First-principles data

[BLYP] ZnMg₃Te₄ in P-43m: theoretical direct band gap = 1.651 eV
[TPSS] Al₂Ga₂In₃P₇ in R3m: theoretical direct band gap = 1.228 eV
[LDA] magnesium monoxide in P6₃/m: theoretical direct band gap = 3.292 eV [observed: MgO (Fm-3m): band gap = 7.8 eV (direct)]
[HSE] GaCoRuTi in F-43m, 8 GPa (remark: doubtful): theoretical direct band gap = 0.454 eV
[HSE] MgCaSrPSb in Cmc2₁: theoretical direct band gap = 1.679 eV
[HSE06+D3] C₂INO in P-1, at the lattice parameters of C₂BrNO: theoretical direct band gap = 3.200 eV
[HISS] Ag2SnSTe2 in Cmc21: theoretical direct band gap = 0.938 eV
[HSE] NaRbBi2O4 in C2: theoretical direct band gap = 3.121 eV
[r2SCAN+D3(BJ)] AlInP₂ in P-4m2: theoretical direct band gap = 1.749 eV [observed: Al0.5In0.5P (alloy, F-43m): smallest direct gap = 2.69 eV (film, 5 K)]
[HSE06+D3(BJ)] Mo₂SnWS₈ in P-6m2: theoretical direct band gap = 1.656 eV
[B1WC] paraelectric barium aluminum oxide, uniaxial [0001] strain of +3%, laterally clamped: theoretical direct band gap = 5.535 eV [observed: unstrained BaAl2O4 (P63): band gap = 5.8 eV (approximate)]
[HSE] alpha-PbO2-type tin(IV) oxide in Pbcn: theoretical direct band gap = 3.135 eV [observed: SnO2 (Pbcn): band gap = 3.74 eV (film, optical transmission)]
[N12-SX] Pb2Hg2Se3Te in R3m: theoretical direct band gap = 1.034 eV
[HSE] AuAs in Imma, at the lattice parameters of AuP (remark: doubtful): theoretical direct band gap = 0.573 eV
[B3LYP] stannite-type ZnCu₂SiTe₄, uniaxial [110] strain of +1.5%, laterally clamped: theoretical direct band gap = 1.166 eV, strain-induced change in total energy = 1.643 meV/atom, uniaxial stress σ (positive in tension) = 1.216 GPa [observed: unstrained ZnCu2SiTe4 (stannite, I-42m): band gap = 1.47 eV (300 K, direct)]
[r2SCAN+D4] barium gallate in P2₁: theoretical direct band gap = 3.873 eV
[r2SCAN+D3(BJ)-ATM] Al₂GaIn₃N₆ in P3m1, (0001) biaxial strain, ε_∥ = +2.4%, ε_⊥ = 0: theoretical direct band gap = 0.841 eV
[ωB97X] YFrSe₂ in R-3m, -1.6% [11-20] uniaxial strain: theoretical direct band gap = 7.097 eV
[MN12-SX] r-boron nitride in R3m: theoretical direct band gap = 6.303 eV [observed: BN (hexagonal (layered), P63/mmc): smallest direct gap = 6.42 eV (film, 300 K, photocurrent excitation spectroscopy)]
[B1WC] GaInP₂ in Cmmm, 6 GPa: theoretical direct band gap = 1.911 eV [observed: Ga0.5In0.5P (alloy, F-43m) at ambient pressure: band gap = 1.98 eV]
[HISS+SOC] lutetium orthosilicate in I4₁/amd, at the lattice parameters of Sc₂SiO₅: theoretical direct band gap = 5.510 eV [observed: unstrained Lu2SiO5 (C2/c): optical gap = 6.6 eV (8 K)]
[B1WC] Zn₃Ca₃S₅Se in P3m1: theoretical direct band gap = 2.634 eV
[PBE0] CdCuCsSe₂ in Cmme: theoretical direct band gap = 3.804 eV
[GW (G0W0 from r2SCAN)] Zn₃Cd₃S₂Te₄ in P3m1, +1.12% shear deformation between [1-100] and [0001]: theoretical direct band gap = 1.011 eV
[evGW@r2SCAN] elemental fluorine in P6₃/m, 4 GPa: theoretical direct band gap = 13.28 eV
[MS2] RhNaRb₂I₄Br₂ in C2/m, 1 GPa: theoretical direct band gap = 1.873 eV
[HSE] BaO in P42/mnm: theoretical direct band gap = 3.072 eV [observed: BaO (NaCl type, Fm-3m): smallest direct gap = 3.98 eV (single crystal, 2 K, direct gap at X point)]
[LDA] GaN in R3m, on the lattice of AlN: theoretical direct band gap = 2.413 eV [observed: unstrained GaN (wurtzite, P63mc): band gap = 3.4 eV (at Γ)]
[HSE] Ti₂PbSrO₆ in Pmm2: theoretical direct band gap = 3.569 eV
[HSE] SnGeSiO₆ in P312, biaxially strained by -3% in the (0001) plane: theoretical direct band gap = 5.128 eV, strain-induced change in total energy = 30.64 meV/atom, mean in-plane stress σ_∥ (positive = tensile) = -17.76 GPa
[evGW0@r2SCAN] moissanite-6H (carborundum): theoretical direct band gap = 4.193 eV [observed: SiC (cubic, F-43m): smallest direct gap = 6.0 eV (300 K)]
[LAK] AlGeP in P3m1, at the lattice parameters of AlSiP: theoretical direct band gap = 1.976 eV